Br6CoCs2Sc(10-10) surface (P-3m1), 6.6 Å thick film by DFT-r2SCAN -> largest spin moment on one atom 1.977 μB
Al3CrGe2La3(10-10) surface (P-62m), 18.6 Å thick film by DFT-HSE06 -> calculated band gap 0.00 eV
Sb6Y5Zr (C2/m), neutral Y-site vacancy (site 2 of 3), 36-atom cell, μ_i = μ_i(pure element) by DFT-HSE06 (remark: doubtful: it includes the strain energy of another functional's geometry) -> formation energy 4.02 eV
low-temperature orthorhombic La2NiO4 by MS0 -> density of states within about 0.4 eV of the Fermi level 0.162 states/eV per atom, spin polarisation near the Fermi level -54.99 %, largest spin moment on one atom 1.664 μB [experiment: ordered moment = 1.7 μB (for Ni, roughly, by neutron diffraction)]